We ran PET-OMat-S (machine-learned potential) on chalcopyrite zinc silicon arsenide and found that its volume is 22.2 Å³/atom. When Pb<sub>2</sub>LaTaO<sub>6</sub> in R-3, rhombohedral is calculated with DFT (r2SCAN), the volume is 15.6 Å³/atom. When Na<sub>2</sub>BaSrAs<sub>2</sub> in P-4m2, tetragonal is calculated with optB88-vdW, the volume is 33.1 Å³/atom. When GaScSeTe<sub>2</sub> in R-3m, rhombohedral is calculated with optPBE-vdW, the volume is 28.1 Å³/atom. We ran DFT (r2SCAN) on BaPtTe in I4<sub>1</sub>md, tetragonal and found that its volume is 29.2 Å³/atom. We ran SOGGA11 on Sc<sub>2</sub>PdZn in P4/mmm, tetragonal and found that its volume is 19.3 Å³/atom. When BiY<sub>3</sub>Se<sub>6</sub> in Pm, monoclinic is calculated with rVV10, the volume is 29.2 Å³/atom. We ran PET-MAD-S 1.6+D3(BJ) (machine-learned potential) on SrPdF<sub>6</sub> in R-3m, rhombohedral and found that its volume is 12.9 Å³/atom. We ran DFT (PBEsol) on HfPdGa2 in P4/mmm and found that its volume is 16.1 Å³/atom. When TiRu2Ge in Fm-3m is calculated with vdW-DF-C09, the volume is 13.8 Å³/atom. We ran hybrid DFT (HSE06) on Ca<sub>3</sub>AgGa<sub>2</sub> in P4/mmm, tetragonal and found that its volume is 25.3 Å³/atom. When PbBiO<sub>2</sub>I (lead bismuth oxyiodide) in I4mm, tetragonal is calculated with MACE-MPA-0 (machine-learned potential), the volume is 23.5 Å³/atom. We ran DFT (r2SCAN) on Li2PbI4 in C2/m and found that its volume is 38.4 Å³/atom. We ran r²SCAN+rVV10 on AuAg3In2 in Pm and found that its volume is 18.7 Å³/atom. We ran MS0 on Li<sub>2</sub>CN<sub>2</sub> (lithium carbodiimide) in R-3m, rhombohedral and found that its volume is 10.3 Å³/atom. When Li2CN2 (I4/mmm) is measured, the volume is 11.78 Å³/atom (diffraction). We ran DFT (PBEsol) on MnPtF<sub>6</sub> in R-3, rhombohedral (ε_[11-20] = +2%, uniaxial) and found that its volume is 14.1 Å³/atom. Measurements on unstrained MnPtF6 (R-3) find a volume of 13.30 Å³/atom (diffraction). We ran hybrid DFT (HSE06) on Sn4CGe3 in P3m1 and found that its volume is 25.3 Å³/atom. We ran hybrid DFT (HSE06) on Na2InGaH4 in Amm2 (+0.8% uniaxial strain along [001]) and found that its volume is 16.6 Å³/atom. We ran hybrid DFT (HSE06) on MgS in F-43m and found that its volume is 22.7 Å³/atom. When MgS (Fm-3m) is measured, the volume is 17.61 Å³/atom (diffraction). We ran DFT (r2SCAN) on TaMo<sub>2</sub>CrO<sub>6</sub> in R3, rhombohedral (remark: doubtful) and found that its volume is 10.7 Å³/atom. When Ca<sub>2</sub>Cu<sub>2</sub>Ge<sub>2</sub>C in C2/m, monoclinic is calculated with DFT (PBEsol), the volume is 17.1 Å³/atom. We ran PET-MAD-S 1.6 (machine-learned potential) on Cu<sub>5</sub>Si (pentacopper silicide) in P-62m, hexagonal (ε_[11-20] = -2%, uniaxial) and found that its volume is 11.4 Å³/atom. We ran PET-OMat-S (machine-learned potential) on FeSn<sub>4</sub> in I4/mmm, tetragonal and found that its volume is 23.7 Å³/atom. When Fr<sub>2</sub>KIBr<sub>2</sub> in C2/m, monoclinic is calculated with DFT (r2SCAN), the volume is 49.4 Å³/atom.